Computed values

With rVV10, we obtain for a neutral sulfur interstitial in orthorhombic NbMo2ReS8 in Imm2 (supercell of 24 atoms) (remark: doubtful: the cells may differ in a second way, such as a distortion that only some of them made, so their differences needn't come from the stated change) a calculated widest gap near the Fermi level of 0.261 eV and a calculated gap between filled and empty levels of 0.261 eV.
Calculations on orthorhombic InGa2Al5N8 in Pmm2 with HSE yield a calculated widest gap near the Fermi level of 3.250 eV and a calculated gap between filled and empty levels of 3.250 eV.
With HSE06+SOC, we obtain for an iron substitutional on gallium (site 2 of 3) in monoclinic Ga3AlBAs5 in Cm (substitution level 1/15) (remark: doubtful) a calculated widest gap near the Fermi level of 1.192 eV and a calculated gap between filled and empty levels of 0.501 eV.
Calculations on a neutral oxygen monovacancy (site 3 of 3) in monoclinic AgInSe2O8 in C2/m (supercell of 36 atoms) with evGW0@PBEsol yield a calculated widest gap near the Fermi level of 4.017 eV and a calculated gap between filled and empty levels of 4.017 eV.
When undoped ZnO (P63mc) is measured, the band gap is 3.2 eV (300 K). Calculations on a calcium substitutional on zinc in rock-salt zinc oxide in Fm-3m (x_Ca = 3.7%) with Hartree-Fock (remark: doubtful: differences from other cells or methods may come from unequal k-meshes, smearings or other settings) yield a calculated widest gap near the Fermi level of 11.99 eV and a calculated gap between filled and empty levels of 11.99 eV.
Calculations on LiLa2FeO6 in R-3 with r²SCAN+rVV10 (remark: not the ground state) yield a calculated widest gap near the Fermi level of 1.206 eV and a calculated gap between filled and empty levels of 1.206 eV.
Calculations on an yttrium substitutional on scandium in orthorhombic Sc2S2Se in Immm (substitution level 1/18) with HSE yield a calculated widest gap near the Fermi level of 2.182 eV and a calculated gap between filled and empty levels of 2.182 eV.
With r²SCANh, we obtain for K2ThSnSe4 in P2/m a calculated widest gap near the Fermi level of 1.973 eV and a calculated gap between filled and empty levels of 1.973 eV.
Calculations on an antimony substitutional on selenium (5-fold site) in hexagonal La4MnOSe6 in P63mc (substitution level 1/12) with HSEsol yield a calculated widest gap near the Fermi level of 1.075 eV, a calculated gap between filled and empty levels of 0.530 eV, a net spin moment of the cell of 9 μB and a largest spin moment on one atom of 4.409 μB.
With DD-RSH-CAM, we obtain for a niobium substitutional on tantalum in 1:2 ordered perovskite barium magnesium tantalate (substitution level 1/6) a calculated widest gap near the Fermi level of 6.004 eV and a calculated gap between filled and empty levels of 6.004 eV.
Calculations on a rubidium substitutional on potassium in hexagonal potassium dichloroiodate (KICl2) in P63/mmc (substitution level 1/8) with DSH yield a calculated widest gap near the Fermi level of 5.137 eV and a calculated gap between filled and empty levels of 5.137 eV.
Measurements on Mg0.75Cd0.25Te (alloy, F-43m) find a band gap of 2.8 eV (film). With HSE, we obtain for a selenium substitutional on tellurium (next to 2 Cd and 2 Mg) in tetragonal ordered Mg0.75Cd0.25Te in P-4m2 (substitution level 1/16) a calculated widest gap near the Fermi level of 2.637 eV and a calculated gap between filled and empty levels of 2.637 eV.
Calculations on a neutral tellurium monovacancy (site 1 of 4) in rhombohedral CdZn5Te6 in R3 (supercell of 24 atoms) with HSE yield a calculated widest gap near the Fermi level of 2.100 eV and a calculated gap between filled and empty levels of 2.100 eV.
Calculations on an antimony substitutional on phosphorus in orthorhombic GaAl5PAs5 in Pmm2 (substitution level 1/4) with r²SCAN yield a calculated widest gap near the Fermi level of 1.699 eV and a calculated gap between filled and empty levels of 1.699 eV.
With r²SCAN+D3(BJ)-ATM, we obtain for a neutral P-on-Ag antisite in RbKAgP in Amm2 (32-atom cell) a calculated widest gap near the Fermi level of 0.900 eV and a calculated gap between filled and empty levels of 0.900 eV.
With DD-r²SCANH, we obtain for a selenium substitutional on tellurium in rhombohedral Cd3ZnS3Te in R3m (substitution level 1/4) a calculated widest gap near the Fermi level of 2.016 eV and a calculated gap between filled and empty levels of 2.016 eV.